Experiment gives Cr3Te4 (C2/m) a work function of 5.49 eV (film, 7 nm, synchrotron photoemission). We ran DFT-r2SCAN on the (101) monoclinic Cr₃Te₄ surface and found that its vacuum work function is 4.75 eV.